Computed values

- Sb2AlP3 (P-3m1): DFT-LDA bulk modulus 91 GPa
- SnSi5C6 (P3m1), at 3 GPa: DFT (PBEsol) (remark: without LO-TO splitting) highest zone-center phonon 949 cm⁻¹
- FeCaSi2O6 hedenbergite: DFT (PBEsol) volume 11.0 Å³ per atom; vs experiment: volume 11.27 Å³/atom (297 K, diffraction)
- AlGaNSb (P3m1): DFT (PBE) volume 19.5 Å³ per atom
- H2SeO4 (P2_12_12_1), -0.5% [010] uniaxial strain: r2SCAN+D3(BJ) longest distance from O to its first shell of neighbours 1.624 Å, mean transverse strain 0.119 %
- spinel LiTi2O4 (Fd-3m), +1.5% biaxial strain in the (001) plane: PET-MAD-S 1.6 (machine-learned potential) energy relative to the unstrained cell 3.137 meV/atom, mean in-plane stress, positive in tension 3.147 GPa
- BiAlO3 (R3m), at 2.5 GPa: DFT (PBE) volume 11.3 Å³ per atom
- ordered GaP0.5As0.5 (Pmn2_1), ε_biax = +2% in the (001) plane: MACE-MPA-0 (machine-learned potential) lowest optical phonon at the zone centre (negative if imaginary) 75.58 cm⁻¹
- sodium thallide (NaTl) (Fd-3m), ε_biax = +1% in the (110) plane: DFT (PBEsol) density of states within about 0.2 eV of the Fermi level 0.425 states/eV per atom, mean Fermi velocity 6.490 10⁵ m/s
- ordered Sc0.5Al0.5N (Pmmn): DFT (PBE) (remark: without LO-TO splitting) highest zone-center phonon 671 cm⁻¹
- AlB2N2Sb (Cm): PET-OMAD-S (machine-learned potential) formation energy -0.47 eV per atom
- ordered ZnS0.5Se0.5 (P3m1), -1.5% [0001] uniaxial strain: DFT (PBEsol) lowest optical phonon at the zone centre (negative if imaginary) 54.87 cm⁻¹
- NiPtCoFe3 (P4mm): DFT (PBE) magnetic moment 1.85 μB per atom
- 14H-silicon carbide, ε_biax = -1.6% in the (0001) plane: Tersoff (force field) energy relative to the unstrained cell 10.18 meV/atom, mean in-plane stress, positive in tension -10.41 GPa
- ordered Sn0.25Si0.75O2 (Fmm2): MACE-MPA-0 (machine-learned potential) lowest optical phonon at the zone centre (negative if imaginary) -136.5 cm⁻¹
- wurtzite indium nitride (P6_3mc), ε_biax = +1.5% in the (0001) plane: PBE+D3(BJ) (remark: without LO-TO splitting) highest zone-center phonon 528 cm⁻¹; vs experiment: InN (F-43m): highest zone-centre phonon 457 cm⁻¹ (film, Raman scattering)